Q: What does HSE06@PBE give for ordered Na0.5Li0.5S(0 1 0) [C2/m] (6.9 Å film)?
A: The electron affinity is 3.2 eV.

Q: What does HSE06@PBE give for K4HfCS6(0 1 0) [Imm2] (11.3 Å film)?
A: The electron affinity is 2.7 eV.

Q: What does PW91 give for ordered Ba0.5Ca0.5F2(11-20) [R-3m] (8.3 Å film)?
A: The electron affinity is 1.0 eV.

Q: What does HSE06@PBE give for zinc-blende InP(1 1 0) (4.2 Å film)?
A: The electron affinity is 3.4 eV.
In the lab, it shows an electron affinity of 4.4 eV ((110) face, derived from the photoelectric threshold).

Task: estimate the DFT-LDA result for a (001) film of YN (about 15 Å thick, with Sc for the outermost Y).
Answer: electron affinity 4.6 eV

Q: What does HSE06@PBE give for ordered In0.5Ga0.5P(1 0 0) [Pmn21] (6.0 Å film)?
A: The electron affinity is 4.5 eV.

Q: What does DFT-LDA give for AuGaTe2(11-20) [P3m1] (8.8 Å film)?
A: The electron affinity is 4.5 eV.

Task: estimate the GGA-PBE result for ordered Hf0.5Zr0.5NiSn(11-20) [R3m] (4.2 Å film).
Answer: electron affinity 3.5 eV

Q: What does GGA-PBEsol give for ordered Sc0.4In0.4Al0.2N(0 1 0) [Imm2] (6.8 Å film)?
A: The electron affinity is 3.2 eV.

Task: estimate the HSE result for zinc-blende BP(1 1 0) (20.8 Å film).
Answer: electron affinity 4.8 eV

Q: What does DFT-LDA give for a sheet of ZrPtSe2Te2 (remark: doubtful)?
A: The electron affinity is 4.8 eV.

Task: estimate the HSE result for a (11-20) film of Sr2NF (about 8 Å thick ({110} on the underlying cubic axes), with H for the outermost F).
Answer: electron affinity 1.4 eV